Simulation summary

At the HISS+SOC level, the (110) surface plane of Ba₂Se₃ (I4₁md) (6.4 Å film) shows a computed bandgap energy of 2.30 eV. According to r2SCAN+SOC, the (001) surface of Ti2W2C3 (C2/m) (5.1 Å film) has a computed bandgap energy of 0.00 eV. According to DFT-r2SCAN, the (112̄0) surface plane of GdCuO₂ (R3̄m) (5.4 Å film) has a computed bandgap energy of 1.70 eV. According to rVV10, MoVS₄ (Cm) has a computed bandgap energy of 0.00 eV. According to DFT-r2SCAN, the (100) surface of TiCo (Pnma) (10.4 Å film) has a computed bandgap energy of 0.00 eV. Experimentally, bulk TiCo (Pm-3m) has a band gap of 0 eV (a metal, no gap). According to HISS, RuRh (P-3m1) has a computed bandgap energy of 0.00 eV. According to HISS, a film, in (100) orientation, of Sr₂RhCuO₆ (about 10 Å thick, with C for the outermost O) has a computed bandgap energy of 0.00 eV. At the PBEsol+DMFT level, Sc₂Rh₄ZnAgB (I4mm) shows a computed bandgap energy of 0.00 eV. According to DFT-r2SCAN, the (112̄0) surface plane of AuAg (P6̄m2) (4.3 Å film) has a computed bandgap energy of 0.00 eV. At the HISS level, the (112̄0) surface plane of ordered In₀.₇₅Al₀.₂₅As (P3m1) (10.5 Å film) shows a computed bandgap energy of 1.92 eV. According to PBEsol+DMFT, MoVSe₄ (Pm) has a computed bandgap energy of 0.00 eV. At the DFT-HSE06 level, TiV2C2 (R-3m) shows a computed bandgap energy of 0.00 eV. At the DFT-HSE06 level, the (001) surface plane of CeSF (P4/nmm) (13.8 Å film) (remark: doubtful: the cells may be in different spin or electronic states, so their differences needn't come from the stated change) shows a computed bandgap energy of 1.64 eV. Experimentally, bulk CeSF (tetragonal, PbFCl type, P4/nmm) has an optical gap of 2.3 eV (diffuse reflectance). At the DFT-HSE06 level, FePt₅ (P6̄2m) shows a computed bandgap energy of 0.00 eV. At the r2SCAN+D3(BJ) level, Sr₂MgIn₂ (P4/mbm) shows a computed bandgap energy of 0.00 eV. At the DFT-PBEsol level, the (110) surface plane of Hf₂VZn (P4/mmm) (6.9 Å film) (remark: doubtful) shows a computed bandgap energy of 0.00 eV. At the DFT-HSE06 level, a film, in (100) orientation, of Fr₂SnI₄ (about 12 Å thick (on the ordered crystal's own axes), with Br for the outermost I) shows a computed bandgap energy of 2.15 eV. According to r2SCAN+rVV10, the (001) surface of NiTi (P21/m) (18.6 Å film) has a computed bandgap energy of 0.00 eV. When bulk NiTi (martensite, P21/m) is measured, the band gap is 0 eV (metallic, no gap). At the DFT-HSE06 level, Al₂In₃NAs₃Sb (Cm) shows a computed bandgap energy of 0.00 eV. At the optPBE-vdW level, Pt₂B (P6₃/mmc) shows a computed bandgap energy of 0.00 eV. According to MS-B86bl, Ag2HgGeSSe3 (Cm) (remark: doubtful: the gap is so narrow that the bands may be crossed or inverted) has a computed bandgap energy of 0.03 eV. At the MS-B86bl level, Nb₃SnC (Cmcm) shows a computed bandgap energy of 0.00 eV. According to GW (G0W0 from HSE06), tetragonal perovskite SnTiO₃ has a computed bandgap energy of 2.97 eV. When SnTiO3 (R-3) is measured, the band gap is 1.82 eV (powder, diffuse reflectance). At the DFT-HSE06 level, CdC₄N₂H₄Cl₂ (C2/m) shows a computed bandgap energy of 3.98 eV.